{"compound": "PbCd5Se5Te", "space_group": "#8", "method": "PBE", "calculated energy band gap [eV]": 1.1}
{"compound": "LiRhO2", "space_group": "#166", "method": "HSE06@PBE", "calculated energy band gap [eV]": 2.3}
{"compound": "Na3SbS3", "space_group": "R3c", "system": "at 6 GPa", "method": "HSE06@PBE", "remark": "doubtful: the step to a band edge, which was taken from another method's bands, may not hold here", "calculated energy band gap [eV]": 3.0}
{"compound": "ordered WS1.75Se0.25", "space_group": "#156", "method": "HSE06@PBE", "calculated energy band gap [eV]": 1.2}
{"compound": "Pt2P", "space_group": "P4/nmm", "method": "PBE", "calculated energy band gap [eV]": 0.0}
{"compound": "HfTi3O8", "space_group": "Cmmm", "method": "HSE06", "calculated energy band gap [eV]": 3.5}
{"compound": "ordered CdSn0.5Ge0.5O3", "space_group": "#146", "system": "at 8 gigapascals", "method": "LDA", "calculated energy band gap [eV]": 1.3}
{"compound": "LiSrGaP2", "space_group": "#119", "system": "-2% uniaxial strain parallel to [110]", "method": "GW (G0W0 from PBE)", "calculated energy band gap [eV]": 1.3}
{"compound": "ordered Ba0.5Sr0.5ZrO3", "space_group": "#38", "system": "+2.4% uniaxial strain parallel to [001]", "method": "HSE06", "calculated energy band gap [eV]": 4.8}
{"compound": "ordered In0.5Al0.5N", "space_group": "#156", "system": "uniaxial ε_[0001] = +1.5%, ε_⊥ = 0", "lab value": "In0.5Al0.5N (alloy, wurtzite, P63mc): optical gap 2.56 eV (film, sputtered on sapphire, degenerate n-type 10^20-10^21 cm-3, Burstein-Moss shifted)", "method": "MS2", "calculated energy band gap [eV]": 0.9}
{"compound": "AlPN2", "space_group": "P3m1", "method": "optB88-vdW", "calculated energy band gap [eV]": 0.0}
{"compound": "Sr4As2O", "space_group": "#139", "method": "revPBE", "calculated energy band gap [eV]": 1.4}
{"compound": "vacancy-ordered double perovskite Cs2SnBr6", "method": "HSE06@PBE", "calculated energy band gap [eV]": 2.4}
{"compound": "LiAsF6", "space_group": "#148", "system": "+2.25% [11-20]/[1-100] shear strain", "method": "HSE06", "calculated energy band gap [eV]": 7.6}
{"compound": "cuprite (Cu2O)", "lab value": "band gap 2.1 eV (298 K)", "method": "HSE03", "calculated energy band gap [eV]": 1.8}
{"compound": "InF3", "space_group": "R-3c", "lab value": "band gap 8.2 eV", "method": "SCAN", "calculated energy band gap [eV]": 5.0}
{"compound": "In2PAs", "space_group": "I-42d", "system": "+1% uniaxial strain along [001]", "method": "HSE06", "calculated energy band gap [eV]": 0.6}
{"compound": "Al2O3", "space_group": "#206", "system": "at the lattice parameters of Mn2O3", "lab value": "unstrained Al2O3 (α (sapphire), R-3c): band gap 8.8 eV", "method": "PBEsol", "calculated energy band gap [eV]": 4.0}
{"compound": "ordered W0.5Mo0.5SSe", "space_group": "#156", "system": "(0001) biaxial strain, ε = -0.75%", "lab value": "W0.5Mo0.5SSe (alloy, P63/mmc): optical gap 1.74 eV (nanostructure, UV-Vis absorbance)", "method": "GFN1-xTB (tight binding)", "calculated energy band gap [eV]": 1.1}
{"compound": "Al6P5As", "space_group": "P-4m2", "system": "at 1 GPa", "method": "PBEsol", "calculated energy band gap [eV]": 1.3}
{"compound": "GaScO3", "space_group": "#148", "system": "at the lattice parameters of GaAlO3", "method": "optB86b-vdW", "calculated energy band gap [eV]": 4.9}
{"compound": "FeSb", "space_group": "#194", "system": "ferromagnetic configuration", "method": "LDA", "calculated energy band gap [eV]": 0.0}
{"compound": "Li8SnO6", "space_group": "P63cm", "method": "HSE06", "calculated energy band gap [eV]": 4.3}
{"compound": "GeScBiTe4", "space_group": "#22", "method": "LDA", "calculated energy band gap [eV]": 0.0}